First-principles data

ZrNi₆Ge₆ (P6/mmm) by PBEsol+DMFT => largest lasting moment of a d shell in the paramagnet 0.071 μB, largest instantaneous moment of a d shell 0.985 μB, mass enhancement of the quasiparticles 1.200
RuAgF₆ (R3̄) by HSE06 (remark: doubtful: the cell may not be fully relaxed) => lattice constant a 5.573 Å, density 3.930 g/cm³
MnPd₂Al₄ (R3̄m), ferromagnetic by HISS => net magnetic moment 0.6 μB/atom
Ca₂PdAu₃In₂ (P3m1), under an applied pressure of 4 GPa by PBEsol => volume 20 Å³/atom
NbRu₂Ni (P4/mmm) by OFR2 (remark: doubtful: it includes the strain energy of another functional's geometry) => formation energy -0.2 eV/atom
GeCu₃O₄ (Pc) by optPBE-vdW => calculated band gap 0.0 eV
TiSnPt₂S₈ (P2/m) by vdW-DF3-opt1 => formation energy -0.7 eV/atom
Ca2Au4Zn3Ga (P-4m2), -4.5% uniaxial strain along [110] by r2SCAN => lattice constant a 4.178 Å, lattice constant c 11.34 Å, density 9.532 g/cm³, mean distance to the nearest neighbour 2.678 Å, shortest distance from Zn to its first shell of neighbours 2.527 Å, longest distance from Zn to its first shell of neighbours 2.629 Å
Ni₇Si (P6̄m2) by r2SCAN (remark: doubtful) => formation energy -0.2 eV/atom
SrMnWO₆ (P312) by HSE06 => formation energy -2.3 eV/atom
Ba₃CdO₄ (Cmmm) by MACE-MPA-0 (machine-learned potential) => volume 20 Å³/atom
Mg₃TeSe₂ (Immm), under biaxial strain of +2% in the (010) plane by r2SCAN => calculated band gap 1.3 eV
SiO₂ (P2₁), applied [100]–[010] shear of +4.5% by MS0 => mean electron effective mass 0.56 m_e; vs measured: SiO2 (amorphous): electron mass 0.5 m_e (film, tunnelling effective mass, thermally grown thin oxide, Fowler-Nordheim tunnelling)
ordered Hf₀.₂Zr₀.₈Zn (P4/mmm) by PET-OMat-S (machine-learned potential) => volume 19 Å³/atom
InTa₃Bi₅ (P6/mmm) by LDA => density of states within about 0.2 eV of the Fermi level 0.525 states/eV per atom
NiPtAl₂ (P4/mmm), at the lattice parameters of RhPtAl₂ by LDA => net magnetic moment 0.0 μB/atom
Mo₄ReS₆Te₄ (R3m), under an applied pressure of 2 GPa by r2SCAN+D3(BJ) => volume 20 Å³/atom
NaZr2Cl6 (P-31m) by PBEsol => volume 24 Å³/atom
ordered Rb₀.₅Na₂.₅As (Immm), under biaxial strain of -1% in the (010) plane by r2SCAN => volume 31 Å³/atom
AuCu₅ (Pmmn) by TM => calculated band gap 0.0 eV
ordered LaAu₂ZnAl₀.₅Ga₀.₅ (C222), applied [100]–[010] shear of +3.6% by HSEsol => calculated band gap 0.0 eV
Ta₂B (I4/mcm), +1.5% uniaxial strain parallel to [100] by r2SCAN => volume 14 Å³/atom; vs measured: unstrained Ta2B (I4/mcm): volume 13.56 Å³/atom (diffraction)
C₉H₅N (P1̄), under an applied pressure of 0.5 GPa by r2SCAN+D3(BJ) => lowest optical phonon at the zone centre (negative if imaginary) 30.44 cm⁻¹
CdZrO₃ (Pnma), at the lattice parameters of CaZrO₃ by PBEsol => elastic Debye temperature 466.2 K